When monoclinic Au4Ag intermetallic [No. 12] is calculated with r²SCAN, the density of states within about 0.4 eV of the Fermi level is 0.248 states/eV per atom.
We ran WC on MoWV8 [P-1] and found that its density of states within about 0.4 eV of the Fermi level is 1.364 states/eV per atom.
We ran PBEsol+SOC on monoclinic Fe2CoPt6Ni3 intermetallic [No. 12] and found that its density of states within about 0.4 eV of the Fermi level is 1.132 states/eV per atom, its largest spin moment on one atom is 3.092 μB and its largest orbital moment on one atom, in size is 0.117 μB.
When orthorhombic TaNi3 intermetallic [No. 69] is calculated with BEEF-vdW, the density of states within about 0.4 eV of the Fermi level is 0.469 states/eV per atom.
When Ni3Sn [I4/mmm] is calculated with rVV10, the density of states within about 0.4 eV of the Fermi level is 0.898 states/eV per atom.
We ran HSE on tetragonal TiIr2Sn intermetallic [No. 139] and found that its density of states within about 0.4 eV of the Fermi level is 0.133 states/eV per atom and its highest zone-centre vibration of the computed cell is 318.9 cm⁻¹.
When orthorhombic hafnium molybdenum germanide (HfMoGe) [No. 62] is calculated with r²SCAN+SOC, the density of states within about 0.4 eV of the Fermi level is 0.409 states/eV per atom.
We ran HISS on cubic VCr7 intermetallic [No. 200] and found that its density of states within about 0.4 eV of the Fermi level is 0.512 states/eV per atom, its highest zone-centre vibration of the computed cell is 379.5 cm⁻¹ and its energy of mixing from Cr and V in the Pm-3n structure is -4.835 meV/atom.
We ran LDA on cubic AuIn2 intermetallic [No. 225] and found that its density of states within about 0.4 eV of the Fermi level is 0.337 states/eV per atom.
We ran HISS on tetragonal lanthanum ruthenium germanide (LaRuGe) [No. 129] and found that its density of states within about 0.4 eV of the Fermi level is 0.568 states/eV per atom.
When rhombohedral Al4 As7 N1 Sb4 [No. 160] is calculated with r²SCAN+D4, the density of states within about 0.4 eV of the Fermi level is 0.329 states/eV per atom.
We ran HSE12s on monoclinic AuPt2 intermetallic [No. 12] (same cell size and shape as AuCu2) and found that its density of states within about 0.4 eV of the Fermi level is 0.859 states/eV per atom.
We ran HISS on tetragonal Sb2 Si2 Ta1 V1 [No. 99] and found that its density of states within about 0.4 eV of the Fermi level is 0.134 states/eV per atom.
We ran GGA-PBEsol on tetragonal La10CuAu intermetallic [No. 139] and found that its density of states within about 0.4 eV of the Fermi level is 1.348 states/eV per atom, its shear modulus (Hill average) is 19.28 GPa, its Young's modulus (Hill average) is 48.08 GPa, its highest zone-centre vibration of the computed cell is 115.3 cm⁻¹, its energy of mixing from La5Au and La5Cu in the P4/mmm structure is 2.644 meV/atom and its Poisson's ratio (Hill average) is 0.247.
When monoclinic BaCoIrCu intermetallic [No. 8] is calculated with LDA, the density of states within about 0.4 eV of the Fermi level is 0.804 states/eV per atom, the spin polarisation near the Fermi level is -26.81 % and the largest spin moment on one atom is 1.048 μB.
When monoclinic PdPtZn10 intermetallic [No. 12] is calculated with r²SCAN, the density of states within about 0.4 eV of the Fermi level is 0.233 states/eV per atom.
We ran r²SCAN on hexagonal tantalum zirconium nitride (Ta2ZrN3) [No. 194] (same cell size and shape as Ta2NbN3) and found that its density of states within about 0.4 eV of the Fermi level is 0.326 states/eV per atom.
We ran vdW-DF-cx on tetragonal silver copper antimonide (AgCuSb) [No. 129] and found that its density of states within about 0.4 eV of the Fermi level is 0.308 states/eV per atom.
We ran GGA-PBEsol on monoclinic Fr1 Rb1 S2 Se2 [No. 12] and found that its density of states within about 0.4 eV of the Fermi level is 0.459 states/eV per atom and its highest zone-centre vibration of the computed cell is 387.0 cm⁻¹.
When tetragonal scandium tantalum tin germanide (Sc4Ta4Sn3Ge) [No. 107] is calculated with vdW-DF3-opt1, the density of states within about 0.4 eV of the Fermi level is 0.744 states/eV per atom.
We ran optPBE-vdW on trigonal C2 N4 Ti3 V3 [No. 156] and found that its density of states within about 0.4 eV of the Fermi level is 0.516 states/eV per atom.
When orthorhombic Nb2 S1 Se1 Ti2 [No. 74] is calculated with HSE06+D3(BJ), the density of states within about 0.4 eV of the Fermi level is 0.431 states/eV per atom and the highest zone-centre vibration of the computed cell is 357.4 cm⁻¹.
We ran optB86b-vdW on trigonal FeIr2 intermetallic [No. 164] and found that its density of states within about 0.4 eV of the Fermi level is 1.111 states/eV per atom, its spin polarisation near the Fermi level is -1.15 % and its largest spin moment on one atom is 2.369 μB.
We ran LDA on CaMn2Ge2 [Fmmm] and found that its density of states within about 0.4 eV of the Fermi level is 0.771 states/eV per atom, its spin polarisation near the Fermi level is -16.56 % and its largest spin moment on one atom is 3.564 μB. In experiments on CaMn2Ge2 (I4/mmm), the ordered moment is 2.67 μB (for Mn, 2 K, neutron powder diffraction).